Ca3PN [Pnma] by r2SCAN+rVV10 => magnetic moment 0.00 μB per atom
OsO₂F [C2] by r2SCAN+rVV10 => formation energy -1.38 eV per atom
KRhC₂N₂ [Cmcm] by r²SCAN => density 3.23 g/cm³, cohesive energy 5.42 eV/atom
SnSe₂O₆ [P2₁/c] by GGA-PBE => magnetic moment 0.00 μB per atom
U₃BN₃ [P2/m] by r²SCAN => largest atomic moment 1.55 μB, magnetisation 0.00 T, size of the spin polarisation at Fermi level 0.0 %, lead of parallel spins over the best other order -23 meV per magnetic atom
PbPtMg [Pnma] by r²SCAN => magnetic moment 0.00 μB per atom
AuFeCs₂F₆ [I4/mmm] by r2SCAN+U => largest atomic moment 4.03 μB, magnetisation 0.00 T, lead of parallel spins over the best other order -8 meV per magnetic atom
Ag₃YCl₆ [R3] by HSE => theoretical band gap 4.06 eV
Co₂VLuSb₂ [I4̄2d] by a learned potential, which relaxed it where DFT didn't => volume, as a learned potential alone relaxes it 17.86 Å³ per atom, formation energy, as a learned potential alone relaxes it -0.536 eV per atom, energy above rivals, as a learned potential alone relaxes it 18 meV per atom
Y₄Li₂As₂Te₃ [Imm2] by GGA-PBE => volume 25.5 Å³ per atom
HCl₃O [P2₁] by r2SCAN+D4 => theoretical least direct gap 2.92 eV
TiCaH₃ [Pm3̄m] by GGA-PBE => magnetic moment 0.00 μB per atom
ZnCu₂Mn [Fm3̄m] by r²SCAN => magnetic moment 0.99 μB per atom
AgTlSe [P6₃/mmc] by r²SCAN => formation energy -0.31 eV per atom; vs measured: AgTlSe (Pnma): formation enthalpy = -74.3 kJ/mol (298 K, EMF)
PaAgS₃ [Cmcm] by HSE => theoretical band gap 0.87 eV
HgAs2 [Pna21] by r2SCAN+rVV10 => magnetic moment 0.00 μB per atom
MnV3O6 [P1] by r2SCAN+U => density 4.91 g/cm³, energy above competing phases 34 meV/atom
Bi₄Pt₃Nd₃ [R3m] by r²SCAN => formation energy -0.86 eV per atom
NbAgK₂S₄ [I4̄] by r2SCAN+rVV10 => magnetic moment 0.00 μB per atom
TaWN [P4/nmm] by r²SCAN => volume 12.4 Å³ per atom
NbTi₃H₆ [R3̄m] by GGA-PBE => formation energy -0.36 eV per atom
NbSrB₄ [P6/mmm], without spin polarization by r²SCAN => bulk modulus 179 GPa
Ni₂FeZr₆ [I4/mcm] by GGA-PBE => volume 18.5 Å³ per atom
CuKSe [P6₃/mmc] by r2SCAN+rVV10 => density 4.27 g/cm³, energy above competing phases 11 meV/atom, cohesive energy 3.39 eV/atom
RhThSb [P6₃mc] by r²SCAN => volume 23.8 Å³ per atom
MgLiSbO₄ [C2/m], compare: mixture by GGA-PBE => band gap in PBE 2.03 eV
HgO [P4₂/ncm] by HSE => theoretical band gap 2.54 eV; vs measured: HgO (Pnma): band gap = 2.2 eV
NiKAs [Pnma] by r²SCAN => volume 25.3 Å³ per atom
CdTi [P4/mmm] by r²SCAN => largest atomic moment 0.98 μB, magnetisation 0.38 T, size of the spin polarisation at Fermi level 28 %, lead of parallel spins over the best other order 0.0 meV per magnetic atom
Fe₃CoO₆ [Pna2₁] by r²SCAN => density 5.31 g/cm³, energy above competing phases 33 meV/atom, cohesive energy 5.14 eV/atom
TaFeBa₂O₆ [P4/mmm] by r2SCAN+U => density 7.23 g/cm³, energy above competing phases 41 meV/atom
NiMnO₄H₂ [P3̄m1] by r2SCAN+rVV10 => density 4.22 g/cm³, energy above competing phases 60 meV/atom, cohesive energy 4.52 eV/atom, states at Fermi level 0.16 per eV per atom